cubic perovskite SrNbO3 (Pm-3m) / r²SCAN / volume: 13.2 Å³/atom; vs experiment: SrNbO3 (Pnma): volume 13.07 Å³/atom (diffraction)
BaPbTi2O6 (P4mm) / PBEsol / volume: 12.4 Å³/atom
VSeNbO6 (Ima2) / r²SCAN / largest spin moment on one atom: 0.850 μB
K6NbVSe8 (R3) / PET-MAD-S 1.6 (machine-learned potential) / volume: 31.9 Å³/atom
Zn2SeTe, two-dimensional (2D) nanosheet, fixed Sn2SeTe cell / HSE06 (remark: doubtful: a control may not isolate what it is meant to, or may not be quite as described) / computed smallest direct gap: 2.422 eV
rhombohedral Sb (R-3m) / PBE / volume: 32.4 Å³/atom; vs experiment: volume 30.21 Å³/atom (299 K, diffraction)
TaSbO5 (I4mm) / AM05 / mean electron mass: 0.94 m_e
Cd2SSe (I212121), +2% biaxial strain parallel to (001), zero out-of-plane strain / r²SCAN / hole mass (harmonic mean over directions): 0.291 m_e / energy relative to the unstrained cell: 6.696 meV/atom / mean in-plane stress, positive in tension: 2.173 GPa